Calculated properties

Mg<sub>3</sub>GeO<sub>4</sub> (space group Cm, no. 8) (at 6 GPa) was studied in rev-vdW-DF2, where its average volume per atom equals 10.3 Å3/atom. Within GGA-PBEsol, GeSiCSn (space group Pmm2, no. 25) is found to have an average volume per atom of 17.8 Å3/atom. GeBiSbTe4 (space group R3m) (+2.4% uniaxial strain along [1-100]) was studied in rev-vdW-DF2, where its average volume per atom equals 32.1 Å3/atom. Within GGA-PBE, SC16 GaAs (space group Pa-3) (at 6 GPa) is found to have an average volume per atom of 20.3 Å3/atom. Measurements on GaAs (F-43m) at ambient pressure find a volume of 22.59 Å³/atom (diffraction). Within GGA-PBEsol, In<sub>2</sub>GaAlSe<sub>6</sub> (space group R3, no. 146) is found to have an average volume per atom of 23.1 Å3/atom. Within GGA-PBE, cubic perovskite CaZrO<sub>3</sub> is found to have an average volume per atom of 14.1 Å3/atom. Experimentally, CaZrO3 (Pm-3m) has a volume of 12.99 Å³/atom (diffraction). Within DFT-LDA, AlPO<sub>4</sub> (space group I-4, no. 82) is found to have an average volume per atom of 14.4 Å3/atom. Experimentally, it has a volume of 12.94 Å³/atom (diffraction). Within GGA-PBEsol, ScTaO<sub>4</sub> (space group I4<sub>1</sub>md, no. 109) is found to have an average volume per atom of 11.8 Å3/atom. Within rev-vdW-DF2, beta-Hg is found to have an average volume per atom of 26.7 Å3/atom. As measured, Hg (P21/c) has a volume of 45.13 Å³/atom (diffraction). Within DFT-LDA, In<sub>4</sub>N<sub>3</sub>As (space group Pmm2, no. 25) (at 20 GPa) is found to have an average volume per atom of 15.6 Å3/atom. LaBiRu<sub>2</sub>O<sub>6</sub> (space group R32, no. 155) (at 7.5 GPa) was studied in CHGNet 0.3.0 (machine-learned potential), where its average volume per atom equals 12.1 Å3/atom. Ba<sub>2</sub>SnTiO<sub>6</sub> (space group P4/mmm, no. 123) (-0.5% biaxial strain in the (110) plane) was studied in GGA-PBE, where its average volume per atom equals 13.8 Å3/atom. Within r²SCAN, Ta2I (space group C2/m) is found to have an average volume per atom of 21.4 Å3/atom. MnCoTi2O6 (space group R3) was studied in rigid-ion Morse (force field) (remark: not the ground state), where its average volume per atom equals 10.9 Å3/atom. KLaSiS<sub>4</sub> (space group P2<sub>1</sub>/m, no. 11) (-1.5% uniaxial strain along [100]) was studied in MACE-MPA-0 (machine-learned potential), where its average volume per atom equals 26.7 Å3/atom. Pd3PtGe2Si2 (space group Pm) (+1% uniaxial strain along [100]) was studied in GGA-PBEsol, where its average volume per atom equals 15.3 Å3/atom. HfGeTi<sub>2</sub>O<sub>8</sub> (space group P2, no. 3) (-1.2% biaxial strain in the (001) plane) was studied in GGA-PBEsol, where its average volume per atom equals 11.7 Å3/atom. InGaSb2 (space group P3m1) was studied in GGA-PBE, where its average volume per atom equals 33.1 Å3/atom. Ga<sub>2</sub>Al<sub>3</sub>P<sub>2</sub>As<sub>3</sub> (space group Imm2, no. 44) was studied in GFN1-xTB (tight binding), where its average volume per atom equals 22.2 Å3/atom. Within GGA-PBEsol, BaSrTi<sub>2</sub>O<sub>6</sub> (space group Fm-3m, no. 225) (remark: doubtful: the cells may differ in a second way, such as a distortion that only some of them made, so their differences needn't come from the stated change) is found to have an average volume per atom of 12.2 Å3/atom. Co3S4 (space group Fd-3m) (+1% biaxial strain in the (001) plane) was studied in GGA-PBEsol, where its average volume per atom equals 14.0 Å3/atom. Experimentally, unstrained Co3S4 (Fd-3m) has a volume of 14.84 Å³/atom (diffraction). Within GGA-PBE, PtSi (space group P213) is found to have an average volume per atom of 15.2 Å3/atom. Experimentally, PtSi (Pnma) has a volume of 14.79 Å³/atom (diffraction). V<sub>2</sub>O<sub>5</sub> (space group I4/mmm, no. 139) (at 5 GPa) was studied in SevenNet-l3i5 (machine-learned potential), where its average volume per atom equals 15.5 Å3/atom. Experimentally, V2O5 (Pmmn) at ambient pressure has a volume of 12.80 Å³/atom (292 K, diffraction). Co<sub>2</sub>ZrSi<sub>2</sub> (space group I4/mmm, no. 139) (-0.75% uniaxial strain along [110]) was studied in DFT-LDA, where its average volume per atom equals 12.8 Å3/atom. ScYN<sub>2</sub> (space group P4/mmm, no. 123) was studied in GGA-PBEsol, where its average volume per atom equals 12.8 Å3/atom. Within MACE-MPA-0 (machine-learned potential), CdIn2Se4 (space group P-42m) (-0.5% biaxial strain in the (001) plane) is found to have an average volume per atom of 30.7 Å3/atom. PdNiGeSi (space group Pm, no. 6) (+1.5% biaxial strain in the (001) plane) was studied in PET-OMat-S (machine-learned potential), where its average volume per atom equals 14.5 Å3/atom. HfO<sub>2</sub> (space group C2/m, no. 12) was studied in GGA-PBE, where its average volume per atom equals 14.7 Å3/atom. In the lab, HfO2 (P21/c) shows a volume of 11.53 Å³/atom (diffraction). Li<sub>8</sub>SiGeO<sub>8</sub> (space group Amm2, no. 38) (+1% uniaxial strain along [010]) was studied in rigid-ion Morse (force field), where its average volume per atom equals 9.6 Å3/atom. W<sub>2</sub>MoSi<sub>6</sub> (space group C222, no. 21) (+1.5% biaxial strain in the (001) plane) was studied in MACE-MPA-0 (machine-learned potential), where its average volume per atom equals 13.7 Å3/atom. SrFe<sub>2</sub>Bi<sub>2</sub> (space group Pm, no. 6) was studied in GGA-PBE, where its average volume per atom equals 24.9 Å3/atom. HfP<sub>2</sub>S<sub>6</sub> (space group Fdd2, no. 43) (-0.5% biaxial strain in the (001) plane) was studied in GGA-PBEsol, where its average volume per atom equals 26.9 Å3/atom.